DFT results

Measurements on unstrained NbAs (non-centrosymmetric body-centred tetragonal (NbAs type), I41md) find a highest zone-centre phonon of 268.2 cm⁻¹ (single crystal, 300 K, polarized micro-Raman).
Task: estimate the DFT-PBEsol result for niobium monoarsenide (space group I4$_1$md, No. 109) (-1.5% axial strain in the [100] direction) (remark: without LO-TO splitting).
Answer: maximum zone-center phonon frequency (no LO-TO splitting) 276 cm⁻¹

Task: estimate the rSCAN result for strontianite (strontium carbonate) (space group Pnma, No. 62) (remark: doubtful).
Answer: directional harmonic mean hole mass ⟨1/m$_h$*⟩⁻¹ 1.975 mₑ

Q: What does DFT-PBEsol give for TiWO5 (space group Pmc21)?
A: The cell length a is 3.381 Å, the cell parameter along the b axis is 11.71 Å, the length of lattice vector c is 5.615 Å, the calculated density is 4.656 g/cm3, the mean distance to the closest neighbouring atom is 1.791 Å and the smallest first-neighbour distance of tungsten is 1.722 Å.

When Na3Sb (P63/mmc) is measured, the band gap is 1.1 eV (hexagonal, n-type photocathode).
Q: What does DFT (LDA) give for hexagonal trisodium antimonide?
A: The theoretical minimum vertical band gap is 0.376 eV.

Q: What does AM05 give for PtCu$_2$Al$_2$ (space group R3m, No. 160)?
A: The mean density of states in a window of roughly ±0.2 eV centred on E$_F$ is 0.404 states/eV per atom.

Experiment gives unstrained CaF2 (fluorite, Fm-3m) a static permittivity of 6.8 (298 K, colourless).
Q: What does DFT-PBEsol give for α-calcium difluoride ((001) in-plane biaxial strain of -1%)?
A: The static k value is 8.

Q: What does DFT (LDA) give for B$_2$NP (space group R3m, No. 160) (remark: doubtful: the gap is so narrow that the bands may be inverted)?
A: The electron effective mass is 0.40 mₑ.

Task: estimate the DFT-PBEsol result for Sc$_2$BiFeO$_6$ (space group R3, No. 146) ((11$\bar{2}$0) in-plane biaxial strain of +1.5%).
Answer: theoretical band-gap energy 0.8 eV

Task: estimate the DFT-PBE result for Ag2H2OSe (space group Pm) (on the lattice of Ag2H2OS).
Answer: theoretical band-gap energy 0.0 eV

Task: estimate the DFT-r2SCAN result for ScBN$_2$ (space group P3m1, No. 156) (fixed InBN$_2$ cell).
Answer: theoretical minimum vertical band gap 2.053 eV

In experiments on Ti (P63/mmc), the volume is 17.66 Å³/atom (diffraction).
Q: What does PET-MAD-S 1.6 (machine-learned potential) give for omega-phase titanium?
A: The volume is 17 Å³ per atom.

Experiment gives MgSiO3 (enstatite, Pbca) a formation enthalpy of -1548.9 kJ/mol (298 K).
Q: What does DFT-PBEsol give for magnesium metasilicate (space group C2/m, No. 12)?
A: The E$_f$ is -2.7 eV atom⁻¹.